Within r2SCAN, Pb$_2$NH in P-3m1 is found to have a lowest zone-center optical phonon frequency (negative if imaginary) of -291.4 1/cm.
Within PBEsol, HfSi$_2$GeSe$_8$ in Cmm2 is found to have a cell volume per atom of 22.5 Å³/atom.
Li3NbO4 in I4/mmm (+0.75% biaxial strain in the (110) plane) was studied in r2SCAN+D3(BJ)-ATM, where its computed band-gap energy equals 1.63 eV.
Within SevenNet-0 (machine-learned potential), Sr2CaRuS6 in I4/m is found to have a cell volume per atom of 22.6 Å³/atom.
Co$_3$Ag$_2$Cu$_3$ in P3m1 was studied in r2SCAN (remark: without LO-TO splitting), where its highest optical phonon frequency at Γ equals 290 1/cm.
Li$_2$AlRhO$_4$ in P2/m was studied in r2SCAN, where its computed direct gap E$_g$,dir equals 1.990 eV.
Within r2SCAN, RbNa2H2F in I4/mmm is found to have a cell volume per atom of 18.1 Å³/atom.
Cd$_2$GeSiAs$_4$ in I-4 was studied in HSE06, where its enthalpy of formation equals -0.18 eV atom⁻¹.
Within r2SCAN, InBNP in R3m is found to have a cell volume per atom of 13.9 Å³/atom.
CdSiP$_2$ in I-42d (under biaxial strain of -1% in the (100) plane) was studied in LDA, where its cell volume per atom equals 20.4 Å³/atom.
Al$_2$CO in I-42d was studied in WC, where its hole effective mass (harmonic mean over directions) equals 1.287 mₑ.
In experiments on Cs2NaAlF6 (R-3m), the volume is 16.42 Å³/atom (diffraction). Cs$_2$NaAlF$_6$ in Fm-3m was studied in SevenNet-0 (machine-learned potential), where its cell volume per atom equals 16.7 Å³/atom.